Computed values

divanadium pentoxide (P-4m2); r²SCAN; net spin moment: 0.0 μB per atom
Nb4C3 (201) (Cmmm); r²SCAN; non-dissociative NH3 adsorption energy with the r2SCAN functional: -0.95 eV
Cu4MgSc5 (130) (P4/m); r²SCAN; work function Φ: 3.8 eV
AlBiTeO6 (P312); r²SCAN; energy gain on self-trapping of an excess electron: 0.79 eV; separation between the self-trapped electron level and the bottom of the conduction band: 2.16 eV; electron self-trapping energy at a metal or metalloid site: 0.79 eV
PrAg3Se3 (P-31m); r2SCAN+rVV10; shear modulus G: 20 GPa; Young's modulus: 52 GPa
Mg7Ni4V4O17 (P-1); HSE; mean atomic volume: 10 Å3/atom
Ga18PdLa6Ca5O6S36 (P1); HSE; calculated band gap E_g: 2.5 eV
Co16Ni13 (I-43m); r²SCAN; compression modulus: 210 GPa
Al3Ir4KAs (P4/nmm); r2SCAN+rVV10; net spin moment: 0.0 μB per atom
SnBeAs2 (Pna2_1); r2SCAN+rVV10; crystal density: 5.25 g/cc; signed distance to the hull of all other phases (positive above): 9 meV atom⁻¹; cohesive energy of the solid: 3.61 eV per atom
Pt4Br5F11 (100) (P1); r2SCAN+rVV10 (remark: from the mean of two unlike faces); semilocal ionization energy: 8.15 eV; semilocal EA: 6.81 eV
Zn2RhSr3 (Pnma); r2SCAN+rVV10; elongation of the equilibrium crystal shape: 1.37; flatness of the crystal's equilibrium form: 1; fractional area of the dominant set of symmetry-equivalent faces on the Wulff polyhedron: 53 %; Wulff-shape surface energy Σγ_hkl A_hkl/ΣA_hkl: 0.60 J/m²; energy of formation of a 5 nm nanocrystal: -0.140 eV per atom; Wulff shape sphericity Ψ: 0.90
CdMgCa3O5 (Cm); HSE06 with spin-orbit coupling where it matters, at 300 K; n-type DOS effective mass m_d* at the HSE06 level: 0.40 m_0
NbKSe2 (P6_3/mmc); r2SCAN+rVV10; shear modulus G: 41 GPa; Young's modulus: 102 GPa
cupric chromate (Cmcm), neutral O vacancy; r²SCAN; change in total cell magnetization due to one vacancy: 1.61 μ_B
ScZn3N3 (P6_3/mmc); DD-r2SCANH with spin-orbit coupling; minimum direct energy gap less the fundamental gap with the dielectric-dependent hybrid DD-r²SCANH: 0.00 eV
AlV (P4/mmm), spin polarization neglected; r²SCAN; crystal density: 4.60 g/cc; cohesive energy of the solid: 4.40 eV per atom; D(E_F): 0.618 per eV per atom
Y4GaN3 (P63/mmc), neutral Ga vacancy; r²SCAN; change in total cell magnetization due to one vacancy: 0.00 μ_B
TiGeO4 (Cmmm); HSE; calculated minimum direct energy gap: 2.90 eV
Ga4As2O9 (Pbam); r2SCAN+rVV10; shear modulus G: 59 GPa; Young's modulus: 151 GPa
matlockite-type lead bromide fluoride; r2SCAN+rVV10; mean atomic volume: 22 Å3/atom [measured: volume 22.10 Å³/atom (diffraction)]
NbZrO4 (C2/m); HSE; calculated minimum direct energy gap: 1.36 eV
Ga6Pt7Na4 (211) (Im-3m); r²SCAN; work function Φ: 3.4 eV
Nb4ScGe3 (I4/mcm); r²SCAN (remark: the magnetic order is undecided); net spin moment: 0.0 μB per atom